Simulation summary

At the MACE-MPA-0+D3(BJ) (machine-learned potential) level, Sr2ScNbO6 (I4/m) shows a volume of 13 Å³ per atom. At the r2SCAN+SOC level, GaAlAs2 (P3m1) shows a volume of 23 Å³ per atom. At the DFT-PBE level, YScN2 (P4/mmm) (+1.6% uniaxial deformation along [110]) shows a volume of 13 Å³ per atom. According to DFT-PBEsol, Zn2BiNbN4 (Pm) has a volume of 13 Å³ per atom. At the MACE-MPA-0 (machine-learned potential) level, Li4CuAsF3 (P6/mmm) (at a pressure of 4.5 GPa) shows a volume of 13 Å³ per atom. At the PET-OMAD-S (machine-learned potential) level, Cd2Zn6SeS5Te2 (Cmm2) (biaxially strained by +2% in the (001) plane) shows a volume of 23 Å³ per atom. At the PET-OMAD-S (machine-learned potential) level, PtPdZn2 (Pmmm) (biaxially strained by -2% in the (001) plane) shows a volume of 14 Å³ per atom. At the PBE+U level, LaBMnO5 (P31) shows a volume of 12 Å³ per atom. At the DFT (LDA) level, InAl6P2Sb5 (R3m) shows a volume of 27 Å³ per atom. According to BLYP, Ga3Al3Sb4As2 (Pmm2) has a volume of 30 Å³ per atom. According to MACE-MPA-0+D3(BJ) (machine-learned potential), ScGa2AlO6 (R3) has a volume of 10 Å³ per atom. According to SevenNet-l3i5 (machine-learned potential), carbon dioxide (CO2) (P4_2/mnm) has a volume of 10 Å³ per atom. Experiment gives CO2 (Pa-3) a volume of 14.82 Å³/atom (150 K, diffraction). According to MACE-MPA-0 (machine-learned potential), Ti4C3N (R-3m) (biaxially strained by -2.25% in the (0001) plane) has a volume of 10 Å³ per atom. According to DFT-PBE, Na2PtO2 (Immm) (biaxially strained by -2.4% in the (001) plane) has a volume of 14 Å³ per atom. When unstrained Na2PtO2 (Immm) is measured, the volume is 13.71 Å³/atom (diffraction). According to DFT (LDA), Mo2NbGe6 (C222) has a volume of 15 Å³ per atom. At the DFT (LDA) level, ordered Ge0.1Si0.9 (I-4) shows a volume of 20 Å³ per atom. According to SCAN, RuCo (Pm-3m) (remark: doubtful) has a volume of 12 Å³ per atom. At the MACE-MPA-0 (machine-learned potential) level, CoPtAl2 (Fm-3m) shows a volume of 13 Å³ per atom. At the DFT-PBEsol level, FeAlO3 (R32) (remark: not the ground state) shows a volume of 9 Å³ per atom. In experiments on FeAlO3 (Pna21), the volume is 9.82 Å³/atom (30 K, diffraction). According to DFT-PBE, Fe3P2O10 (C2/m) has a volume of 12 Å³ per atom. According to SevenNet-l3i5 (machine-learned potential), Ge2Sn2S3Se (Cm) has a volume of 24 Å³ per atom. At the DFT-PBE level, β-pyrochlore CsOs2O6 (biaxially strained by -1.5% in the (001) plane) shows a volume of 15 Å³ per atom. According to EAM (force field), Fe2CoCu (P2/m) has a volume of 12 Å³ per atom. At the DFT (LDA) level, PtFe (Pm-3m) (remark: not the ground state) shows a volume of 13 Å³ per atom. In experiments on PtFe (P4/mmm), the volume is 13.80 Å³/atom (diffraction). At the SevenNet-0 (machine-learned potential) level, Ca2BeF6 (Immm) shows a volume of 12 Å³ per atom. At the rigid-ion Morse (force field) level, BaSrZr2O6 (P4/mmm) (biaxially strained by -4.5% in the (001) plane) shows a volume of 14 Å³ per atom. According to DFT-r2SCAN, Sn2GeSi7 (R3m) (-3% biaxial strain in the (0001) plane) has a volume of 22 Å³ per atom. At the DFT (LDA) level, cubic rubidium selenide (at a pressure of 4 GPa) shows a volume of 34 Å³ per atom. When Rb2Se (Fm-3m) at ambient pressure is measured, the volume is 42.97 Å³/atom (diffraction). According to SevenNet-l3i5 (machine-learned potential), yttrium tantalate (YTaO4) (P-4m2) (at a pressure of 4.5 GPa) has a volume of 11 Å³ per atom. Measurements on YTaO4 (P2/c) at ambient pressure find a volume of 12.25 Å³/atom (diffraction). According to MACE-MPA-0 (machine-learned potential), TaCrN2 (P-6m2) has a volume of 10 Å³ per atom. According to DFT-PBE, AlGaCO (R3m) (at a pressure of 20 GPa) has a volume of 11 Å³ per atom. At the MACE-MPA-0 (machine-learned potential) level, GeSi13 (Cm) (biaxially strained by -4.5% in the (001) plane) shows a volume of 20 Å³ per atom.